Computed values

formula; symmetry; case; functional; calculated VBM–CBM gap [eV]; experiment
ordered W0.75Mo0.25; R-3m, No. 166; -; HSE06; 0.00; -
ZrNiCuAl; F-43m; -0.75% biaxial strain in the (001) plane; rev-vdW-DF2; 0.00; -
AlGa2In2N5; Imm2, No. 44; -; HSE06; 1.75; -
Mo2NbHfC4; Cmmm, No. 65; -; HSE06; 0.00; -
3R-molybdenum diselenide; -; -3% strain applied along the [11-20] axis; M11; 5.60; MoSe2 (R3m): optical gap = 1.54 eV (nanostructure, 1 layer, photoluminescence)
InGaAl2N4; P-42m; +1% biaxial strain in the (001) plane; HSE06; 3.10; -
In2Ga4AsP3Sb2; C2; -; r2SCAN; 0.39; -
Al2In2PAs3; Cm, No. 8; -; N12-SX; 1.64; -
ScRhAgAu; Pmmm; -; PBEsol+DMFT; 0.00; -
Al2InBN4; P-42m, No. 111; +1.2% strain applied along the [001] axis; PBEsol; 2.01; -
SnSTe; I212121; -3% uniaxial strain along [100], other dimensions held; PBEsol; 0.34; -
IrAsS; P213; on the lattice of IrSbS; HSE06; 2.31; -